DFT results

| Crystal | Space group | Case | Functional | Calculated E_g [eV] | expt. |
|---|---|---|---|---|---|
| 1T-TiSe₂ | #164 | 2D sheet, 5 layers | DFT-LDA | 0.00 | TiSe2 (normal phase, 3 trilayers, P-3m1): band gap 0.04 eV (few layers, film, 3 layers, 300 K, ARPES lineshape fitting) |